Computed values

Cd2STe [No. 156], ε_biax = +2% in the (0001) plane by B3LYP -> calculated energy gap 1.17 eV
SiSSe [P3m1] by HSEsol -> calculated energy gap 1.30 eV
RbO3Br [No. 160] by GW (G0W0@PBE) -> calculated energy gap 6.76 eV
Al3NSb2 [No. 71] by rev-vdW-DF2 -> calculated energy gap 0.00 eV
GeBi2Te4, freestanding sheet, ε_biax = +0.5% in plane by PBE -> calculated energy gap 0.27 eV
MgSnO2 [P4mm] by PBE -> calculated energy gap 1.48 eV
NiZnO4 [No. 38], with the lattice vectors of NiCdO4 by rev-vdW-DF2 -> calculated energy gap 0.00 eV
Na2H3CO4F [No. 11], ε_biax = +1% in the (010) plane by PBE+D3(BJ) -> calculated energy gap 5.24 eV
InB7N8 [No. 35], at 2 GPa by GFN1-xTB (tight binding) -> calculated energy gap 1.92 eV
ScPb2TaO6 [No. 123] by PBEsol -> calculated energy gap 1.94 eV
BaPbSn2O6 [No. 123], ε = +1% along [001], all other strain components zero by PBE0 -> calculated energy gap 3.32 eV
SnGeS4 [P2/m], +2.25% shear strain between [010] and [001] by HSE06@PBE -> calculated energy gap 1.52 eV
ZrHfO4 [No. 115], with the lattice vectors of ZrTiO4 by r2SCAN -> calculated energy gap 4.94 eV
α-cesium chloride, biaxially strained by +1.5% in the (110) plane, cell otherwise fixed by PBE -> calculated energy gap 4.86 eV [experimental value: unstrained CsCl (CsCl type, Pm-3m): band gap 8.3 eV (mostly low-temperature values)]
Ba2SnTiO6 [P4/mmm], at 6 GPa by HSE06 -> calculated energy gap 3.32 eV
CuAl [No. 123], with the lattice vectors of TiAl by PBE+rVV10L -> calculated energy gap 0.00 eV [experimental value: unstrained CuAl (C2/m): band gap 0 eV (metallic, no gap)]
cinnabar-type mercuric telluride by LDA -> calculated energy gap 0.32 eV [experimental value: HgTe (zincblende, F-43m): band gap 0.0 eV (298 K, zero-gap, direct)]
rock-salt PbTe [Fm-3m], at 6 GPa by PBEsol -> calculated energy gap 0.39 eV [experimental value: PbTe (rock salt, Fm-3m) at ambient pressure: band gap 0.19 eV (4 K, earlier experiment)]
SnSSe [No. 186], ε_biax = +0.75% in the (0001) plane by r²SCAN+D3(BJ) -> calculated energy gap 0.85 eV [experimental value: SnSSe (alloy, P-3m1): band gap 1.59 eV (nanostructure, diffuse reflectance)]
Ba2STe [No. 166], ε_biax = +0.75% in the (0001) plane by HSE06@PBE -> calculated energy gap 2.35 eV
Zr4S2Se3Te3 [P3m1] by HSE06 -> calculated energy gap 0.21 eV
Ca4PSbO [I4mm], +1.6% biaxial strain in the (001) plane, other dimensions held by HSE06@PBE -> calculated energy gap 2.06 eV
Fe3Se4 (triiron tetraselenide) [No. 12], biaxially strained by +1.6% in the (010) plane, cell otherwise fixed by PBEsol -> calculated energy gap 0.00 eV [experimental value: unstrained Fe3Se4 (C2/m): band gap 0 eV (metallic, no gap)]
cubic BaPbO3 [Pm-3m] by PBE -> calculated energy gap 0.00 eV
MgAg2SiO4 [No. 82] by HSE06@PBE -> calculated energy gap 2.25 eV
ZnGeN2 (zinc germanium nitride) [No. 160] by PBE0 -> calculated energy gap 1.19 eV [experimental value: ZnGeN2 (Pna21): band gap 3.2 eV]
Li5SbO5 [No. 12], uniaxial strain ε = +3% along [001] by PBE+D3 -> calculated energy gap 3.10 eV
GaS (gallium(II) sulfide) [No. 187] by GW (G0W0@PBE) -> calculated energy gap 2.29 eV [experimental value: GaS (P63/mmc): band gap 2.55 eV (derivative of transmittance and reflectance spectra)]
GeSi11 [No. 156] by r2SCAN -> calculated energy gap 0.73 eV
Cd3ZnS3Se [Pm], +2.25% uniaxial strain along [010], other dimensions held by GLLB-SC -> calculated energy gap 2.26 eV
NaGaSeTe [No. 187], with the lattice vectors of InGaSeTe by HSE06 -> calculated energy gap 0.00 eV
Ge5SiN8 [No. 166], ε_biax = +1.5% in the (11-20) plane by HSE06@PBE -> calculated energy gap 2.92 eV